DFT results

As measured, Ni3Al (Pm-3m) has a saturation moment per atom of 0.0563 μB (magnetization measurement). As measured, Ni3Al (cubic Cu3Au type (L1_2), Pm-3m) has an ordered moment of 0.075 μB (for Ni, magnetisation). Within r2SCAN meta-GGA, trinickel aluminide (Ni₃Al) (I4/mmm) (remark: the magnetic order is undecided) is found to have a site magnetic moment (max.) of 0.40 μB, a volume magnetization μ0M of 0.21 T, an abs((N_↑ − N_↓)/(N_↑ + N_↓)) at EF of 71 % and an energy gain of the FM state over the most stable alternative spin configuration of 3 meV per magnetic atom. V₂ReCo (P4/mmm) was studied in r2SCAN meta-GGA, where its site magnetic moment (max.) equals 1.57 μB, its volume magnetization μ0M equals 0.00 T, its abs((N_↑ − N_↓)/(N_↑ + N_↓)) at EF equals 0.00 % and its energy gain of the FM state over the most stable alternative spin configuration equals -4 meV per magnetic atom. Within r2SCAN meta-GGA, HfTa₃Ni₃Al₅ (Cm) (remark: the magnetic order is undecided) is found to have a site magnetic moment (max.) of 0.39 μB, a volume magnetization μ0M of 0.14 T, an abs((N_↑ − N_↓)/(N_↑ + N_↓)) at EF of 30 % and an energy gain of the FM state over the most stable alternative spin configuration of 3 meV per magnetic atom. NiTa₂N₃ (P6₃/mcm) was studied in r2SCAN meta-GGA (remark: the magnetic order is undecided), where its site magnetic moment (max.) equals 1.49 μB, its volume magnetization μ0M equals 0.37 T, its abs((N_↑ − N_↓)/(N_↑ + N_↓)) at EF equals 47 % and its energy gain of the FM state over the most stable alternative spin configuration equals 4 meV per magnetic atom. V₂CrFe (Fm-3m) was studied in r2SCAN meta-GGA, where its site magnetic moment (max.) equals 2.32 μB, its volume magnetization μ0M equals 0.13 T and its abs((N_↑ − N_↓)/(N_↑ + N_↓)) at EF equals 14 %. As measured, FeNi3 (Pm-3m) has an ordered moment of 3.1 μB (single crystal, for Fe, 300 K, atomically ordered, neutron scattering) and a saturation magnetisation of 1.257 T (Cu3Au type, ordered, approximate). L12 FeNi₃ (Pm-3m) was studied in r2SCAN meta-GGA, where its site magnetic moment (max.) equals 3.19 μB, its volume magnetization μ0M equals 1.43 T, its abs((N_↑ − N_↓)/(N_↑ + N_↓)) at EF equals 58 % and its energy gain of the FM state over the most stable alternative spin configuration equals 101 meV per magnetic atom. Within r2SCAN meta-GGA, TiVO₃ (R-3) is found to have a site magnetic moment (max.) of 1.86 μB, a volume magnetization μ0M of 0.00 T and an energy gain of the FM state over the most stable alternative spin configuration of -286 meV per magnetic atom. In experiments on MnFeB2 (alloy, Pnma), the saturation moment per atom is 0.6816 μB (magnetometry). MnFeB₂ (Pmc2₁) was studied in r2SCAN meta-GGA, where its site magnetic moment (max.) equals 2.45 μB, its volume magnetization μ0M equals 1.53 T, its abs((N_↑ − N_↓)/(N_↑ + N_↓)) at EF equals 11 % and its energy gain of the FM state over the most stable alternative spin configuration equals 56 meV per magnetic atom.